## KNa2CuO2 (space group I4/mmm)
DFT-PBEsol results
remark: without LO-TO splitting
top zone-centre optical mode: 627 1/cm

## NdNiSi3 (space group I4mm)
SevenNet-0 (machine-learned potential) results
remark: without LO-TO splitting
top zone-centre optical mode: 377 1/cm

## NiSn (space group No. 198)
HSE12s results
remark: without LO-TO splitting
top zone-centre optical mode: 196 1/cm

## Sn4S7Se (space group No. 160)
DFT-PBEsol results
remark: without LO-TO splitting
top zone-centre optical mode: 311 1/cm

## OsPt5 (space group Cmmm)
PET-OMat-S (machine-learned potential) results
remark: without LO-TO splitting
top zone-centre optical mode: 179 1/cm

## Au7Cu (space group Fmmm)
DFT-r2SCAN results
remark: without LO-TO splitting
top zone-centre optical mode: 149 1/cm

## Rh7Ga (space group No. 225)
DFT-r2SCAN results
remark: without LO-TO splitting
top zone-centre optical mode: 264 1/cm

## hafnium monosulfide (space group No. 109)
DFT (LDA) results
remark: without LO-TO splitting
top zone-centre optical mode: 368 1/cm

## ZrAl2Mn3 (space group No. 123)
DFT-r2SCAN results
remark: without LO-TO splitting
top zone-centre optical mode: 291 1/cm

## AgZn2InSe4 (space group I-42m), on the lattice of AgZn2InS4
DFT-PBEsol results
remark: without LO-TO splitting
top zone-centre optical mode: 272 1/cm

## K2ZrCl2I4 (space group No. 12)
DFT-r2SCAN results
remark: without LO-TO splitting
top zone-centre optical mode: 314 1/cm

## In5As4Sb (space group I-4m2), +0.8% uniaxial strain along [001]
DFT-PBEsol results
remark: without LO-TO splitting
top zone-centre optical mode: 217 1/cm

## Cd2Pb3S3Se2 (space group No. 44), in the unit cell of Cd2Hg3S3Se2
PET-OMAD-S (machine-learned potential) results
remark: without LO-TO splitting
top zone-centre optical mode: 349 1/cm

## Sc2HfN (space group No. 71)
PET-OMAD-S (machine-learned potential) results
remark: without LO-TO splitting
top zone-centre optical mode: 532 1/cm

## SnGe3Si6 (space group Imm2)
DFT-r2SCAN results
remark: without LO-TO splitting
top zone-centre optical mode: 481 1/cm

## Ga4PN2Sb (space group No. 6)
DFT-PBEsol results
remark: doubtful: it relaxed to a cell whose proportions differ from the given one's by over 8%; without LO-TO splitting
top zone-centre optical mode: 585 1/cm

## double perovskite K2LiAlH6, pressurized to 3 GPa
DFT-r2SCAN results
remark: without LO-TO splitting
top zone-centre optical mode: 1588 1/cm

## AgNCO (space group No. 11), uniaxial strain ∥ [100]: -4.5%, transverse dimensions constant
r2SCAN+D3(BJ) results
remark: without LO-TO splitting
top zone-centre optical mode: 2255 1/cm
observed: unstrained AgNCO (P21/m): highest zone-centre phonon = 2152 cm⁻¹ (powder, FT-IR absorption)

## β-CoGa
DFT-r2SCAN results
remark: without LO-TO splitting
top zone-centre optical mode: 244 1/cm

## Ti4N3 (space group I4/mmm)
PET-MAD-S 1.6 (machine-learned potential) results
remark: without LO-TO splitting
top zone-centre optical mode: 629 1/cm

## NbV3Ni8 (space group No. 71), +0.5% (001) biaxial strain
CHGNet 0.3.0 (machine-learned potential) results
remark: without LO-TO splitting
top zone-centre optical mode: 248 1/cm

## Hf3Fe2Ni (space group No. 123)
DFT-HSE06 results
remark: without LO-TO splitting
top zone-centre optical mode: 250 1/cm

## In3AlSb4 (space group No. 25)
DFT-PBEsol results
remark: without LO-TO splitting
top zone-centre optical mode: 299 1/cm

## InGa5BAs7 (space group R3m), +3% uniaxial strain along [0001], other dimensions held
PET-OMAD-S+D3(BJ) (machine-learned potential) results
remark: without LO-TO splitting
top zone-centre optical mode: 605 1/cm